Calculated properties

We ran r2SCAN on monoclinic Al2BeSiN4 (210) in Pc and found that its semilocal ionisation energy is 6.45 eV and its semilocal electron affinity is 0.70 eV.
When a neutral V_Se center in monoclinic CdAg2SiTe2Se2 in C2 (selenium-rich environment) is calculated with r2SCAN, the formation energy is 2.02 eV.
We ran r2SCAN on hexagonal IrSc6Te2 in P-62m and found that its elongation of the equilibrium shape is 1.7, its flatness of the equilibrium shape is 1, its share of the equilibrium shape on its main form of face is 66 %, its mean surface energy of the equilibrium shape is 0.86 J/m², its formation energy of a 5 nm particle is -0.754 eV per atom and its sphericity of the equilibrium shape is 0.90.
We ran r2SCAN on cubic Fe5Ti (211) in F-43m and found that its surface energy is 2.58 J/m2.
When orthorhombic Tl5Y3 in Cmcm is calculated with r2SCAN, the bulk modulus is 61 GPa.
When tetragonal BeCd3Se4 in I-42m is calculated with r2SCAN, the formation energy is -0.78 eV/atom.
When orthorhombic CrMo2 in Cmcm is calculated with r2SCAN, the bulk modulus is 210 GPa.
We ran r2SCAN on orthorhombic MoTi2Ge6 in C222 and found that its shear modulus is 111 GPa and its Young's modulus is 264 GPa.
When Ca8La8Co7MnNb8O48 in P1 is calculated with r²SCAN+U, the bulk modulus is 157 GPa.
When cubic In2Y6N (100) in Fm-3m is calculated with r2SCAN, the surface energy is 1.02 J/m2.
We ran HSE06 on monoclinic SnTi3O8 in P2/m and found that its magnetic moment is 0.00 μB/atom.
We ran r²SCAN+U on tetragonal TiMgTeO6 in P42nm and found that its shear modulus is 103 GPa and its Young's modulus is 261 GPa.
We ran PBEsol on Zr5Ge3 in P63/mcm and found that its bulk modulus is 132 GPa.
We ran r2SCAN on a B_i center in monoclinic Cu8Ge3 in C2/m and found that its binding energy of one added B atom is -1.71 eV, its volume that one added B atom takes up is 12.2 Å³ and its change of the cell's net moment with one B atom added is 0.00 μB.
When ZnIn4P4S in R3m is calculated with r²SCAN+rVV10, the flatness of the equilibrium shape is 1 and the mean surface energy of the equilibrium shape is 0.79 J/m².
When monoclinic Li2TeS3 in P21/c is calculated with r²SCAN+rVV10, the formation energy is -0.81 eV/atom.
When cubic AlBe4Ir in F-43m is calculated with HSE06, the theoretical least direct gap is 1.43 eV and the theoretical band gap with spin-orbit coupling is 1.05 eV.
In the lab, Ga2TeSe2 (I41md) shows a volume of 28.26 Å³/atom (diffraction). When monoclinic Ga2TeSe2 in Cc is calculated with r²SCAN+rVV10, the volume is 26.6 Å³/atom.
We ran r2SCAN on monoclinic PtSc2Si3 in P21/m and found that its volume is 16.2 Å³/atom.
When monoclinic Na3BN2 in P21/c is calculated with r2SCAN, the elongation of the equilibrium shape is 1.12, the flatness of the equilibrium shape is 1.1, the share of the equilibrium shape on its main form of face is 31 %, the mean surface energy of the equilibrium shape is 0.61 J/m², the formation energy of a 5 nm particle is -0.597 eV per atom and the sphericity of the equilibrium shape is 0.922.
When Y2V3O9 in P21 is calculated with r²SCAN+U, the energy of a vacancy of O in a face is 3.51 eV.
When SrV3O7 in Pmmn is calculated with r²SCAN+U, the density is 3.92 g/cm³ and the energy above competing phases is 10 meV/atom.
We ran r²SCAN+rVV10 on NbS3-HP and found that its volume is 18.9 Å³/atom.
We ran r2SCAN on interstitial He in cubic perovskite SrTaO3 in Pm-3m and found that its binding energy of one added He atom is -1.53 eV, its volume that one added He atom takes up is 3.4 Å³ and its change of the cell's net moment with one He atom added is 0.00 μB.
We ran r2SCAN on monoclinic Nb2Ta2C3 in C2/m and found that its formation energy is -0.69 eV/atom.
When orthorhombic BaTe2O6 in Cmcm is calculated with HSE06, the theoretical least direct gap is 3.98 eV.
We ran r²SCAN+rVV10 on Sc2TeS2 in Immm and found that its theoretical least direct gap is 1.53 eV.
We ran r2SCAN on monoclinic Pt4La5 in C2/m and found that its formation energy is -1.13 eV/atom.
When Ga2Te3 (defect zincblende, F-43m) is measured, the band gap is 1.35 eV. We ran QSGW with the vertex on monoclinic Ga2Te3 in Cc and found that its band gap by QSGW with the vertex is 1.66 eV and its least direct gap by QSGW with the vertex is 1.81 eV.
When monoclinic CuGe2As3 (010) in Cc is calculated with r²SCAN+rVV10, the surface energy is 0.87 J/m2.
We ran r2SCAN on tetragonal Al5IrZr in P4/mmm and found that its magnetic moment is 0.00 μB/atom.
We ran r2SCAN on orthorhombic Ga2FeO4 (100) in Imma and found that its work function is 3.90 eV.